CdAlAsSe in R3m, gallium-on-aluminum substitution, site fraction 1/7
functional: LAK
remark: doubtful: it includes the strain energy of another functional's geometry
substitution energy: 0.32 eV

Li2Tl in Cmcm, Pb substituting for Tl, 1 in 12
functional: r²SCAN
DOS near EF (about ±0.4 eV): 0.267 states/eV per atom

Ba2ZrSnO6 in P4/mmm, neutral Sn interstitial, 30-atom cell
functional: GGA-PBEsol
computed width of the largest electronic gap close to EF: 2.092 eV
computed gap between the highest occupied and lowest unoccupied levels: 2.092 eV
experimental value: undoped BaZr0.5Sn0.5O3 (alloy, Pm-3m): band gap 4.2 eV (UV-vis diffuse reflectance at room temperature)

chalcopyrite copper gallium telluride, palladium-on-gallium substitution, site fraction 1/10
functional: r2SCAN+rVV10
computed width of the largest electronic gap close to EF: 0.515 eV
computed gap between the highest occupied and lowest unoccupied levels: 0.000 eV
experimental value: undoped CuGaTe2 (chalcopyrite, I-42d): band gap 1.24 eV (direct)

AuAg₄In in C2/m, (1 0 0) surface, 17.3 Å thick
functional: r2SCAN+SOC
remark: doubtful: the k-mesh, or the interpolation on it, may be too coarse
work function Φ: 4.12 eV

RuCoGa2 in Fm-3m, (110) surface, 6.2 Å film
functional: SevenNet-l3i5 (machine-learned potential)
surface energy σ: 1.59 J/m2

Sn₄PtS₈Se₂ in P3m1
functional: SG4
remark: doubtful: it includes the strain energy of another functional's geometry
formation energy from the elements: -0.40 eV atom⁻¹

LaRhNiSnAs in P4/nmm, (1 0 0) surface, 6.4 Å thick
functional: HSE
DOS near EF (about ±0.2 eV): 0.590 states/eV per atom

β-nickel monoaluminide, silicon-on-nickel substitution, site fraction 1/16
functional: MACE-MPA-0 (machine-learned potential)
substitution energy: 2.25 eV

alpha-V2O5 in Pmmn
functional: PET-OMat-S (machine-learned potential)
remark: doubtful: it relaxed to a cell whose proportions differ from the given one's by over 8%
volume: 14.2 Å3/atom
experimental value: volume 12.80 Å³/atom (292 K, diffraction)

V₅PtC₂ in Immm
functional: GGA-PBEsol
computed electronic band gap: 0.00 eV

Au₂Cu₃InSn₆ in R3̄, (112̄0) surface, 7.5 Å thick
functional: HSE
remark: doubtful: it includes the strain energy of another functional's geometry
surface energy σ: 0.61 J/m2